First-principles data

compound  symmetry  case  theory  remark  result  measured
LaRhGe₃  I4mm  -  rSCAN  -  mean density of states in a window of roughly ±0.2 eV centred on E_F 0.314 states/eV per atom  -
Cu₃AsSe₄  I4̄2m  +3% [100] uniaxial strain  PW91  -  mean density of states in a window of roughly ±0.2 eV centred on E_F 0.349 states/eV per atom  -
beta-tin-type InSb  -  (001)-plane biaxial strain: +1.6%  r2SCAN  -  mean density of states in a window of roughly ±0.2 eV centred on E_F 0.402 states/eV per atom; average electron speed at the Fermi level 12.26 10⁵ m/s; mean biaxial stress (tension positive) 1.904 GPa  -
SbTe  P6₃/mmc  -  PBE+D2  doubtful  mean density of states in a window of roughly ±0.2 eV centred on E_F 0.727 states/eV per atom  -
NiAs-type PtBi  -  at 4.5 GPa  r2SCAN  -  mean density of states in a window of roughly ±0.2 eV centred on E_F 0.421 states/eV per atom; average electron speed at the Fermi level 9.562 10⁵ m/s  -
In  Im3̄m  -  PBEsol  -  mean density of states in a window of roughly ±0.2 eV centred on E_F 0.454 states/eV per atom; average electron speed at the Fermi level 15.36 10⁵ m/s; elastic stiffness coefficient c11 42.20 GPa; elastic stiffness coefficient c12 45.03 GPa; elastic stiffness coefficient c44 12.06 GPa  -
rock-salt YSb  Fm-3m  at 4 GPa  PBEsol  -  mean density of states in a window of roughly ±0.2 eV centred on E_F 0.149 states/eV per atom; m.p. 2249 K; average electron speed at the Fermi level 7.936 10⁵ m/s  YSb (Fm-3m) at ambient pressure: melting point = 2583 K (congruent melting)
InGaNAs  Pmm2  (100)-plane biaxial strain: -2%  SCAN  -  mean density of states in a window of roughly ±0.2 eV centred on E_F 0.158 states/eV per atom; average electron speed at the Fermi level 3.917 10⁵ m/s  -
NbRuIrCo  Pmmm  -  PBE  -  mean density of states in a window of roughly ±0.2 eV centred on E_F 0.797 states/eV per atom; average electron speed at the Fermi level 4.200 10⁵ m/s  -
Zn₃Sb₂  Pn3̄m  at 1.5 GPa  WC  doubtful  mean density of states in a window of roughly ±0.2 eV centred on E_F 0.288 states/eV per atom  -
rutile WO2  P42/mnm  +1.6% biaxial strain in the (001) plane, other dimensions held  PBE  -  mean density of states in a window of roughly ±0.2 eV centred on E_F 0.308 states/eV per atom; E_strain 13.19 meV atom⁻¹; mean biaxial stress (tension positive) 11.18 GPa  -
MgSc₂Ga₂  P4/mbm  -  PBEsol  -  mean density of states in a window of roughly ±0.2 eV centred on E_F 0.714 states/eV per atom  -